Simulation summary

SbNbO4 [Pna21] | PBEsol | cell volume per atom: 13.4 Å3/atom [experiment: volume 13.47 Å³/atom (diffraction)]
NbZrCN [No. 160] | PBEsol | lattice parameter a: 3.185 Å | unit-cell edge length c: 15.67 Å | ρ: 7.604 g/cm^3 | average nearest-neighbor distance: 2.233 Å | d_min(Nb–first shell): 2.204 Å | d_max from Nb to its first coordination shell: 2.253 Å
Bi2TeI [No. 166], (0001) plane strained biaxially by -1.2% | PET-MAD-S 1.6+D3(BJ) (machine-learned potential) | cell volume per atom: 37.4 Å3/atom
NbPb2ScO6 [No. 123] | LAK | calculated energy gap: 1.94 eV [experiment: NbPb2ScO6 (alloy, Pm-3m): band gap 3.2 eV (optical absorption edge)]
CrAgSe2 [No. 160], ferromagnetic order | mBJ | largest local spin magnetic moment μ_spin: 2.833 μB [experiment: CrAgSe2 (layered R3m, ordered Ag): ordered moment 2.58 μB (for Cr, 1.5 K, neutron powder diffraction)]
corundum-type Ti2O3 [R-3c], +1.5% uniaxial strain along [0001], other dimensions held | MACE-MPA-0 (machine-learned potential) | E(ε) − E(0): 2.022 meV atom⁻¹ | uniaxial stress (tension positive): 4.085 GPa
Al2CdMgSc2O8 [No. 6], same cell size and shape as Sc2MgCdGa2O8 | PBEsol | average nearest-neighbor distance: 1.969 Å | avg. NN distance at the Al site (5 neighbors): 1.901 Å
WCS [C2/m], at 5 GPa | r²SCAN | d_max from W to its first coordination shell: 2.180 Å | volume strain ε_V: -2.017 %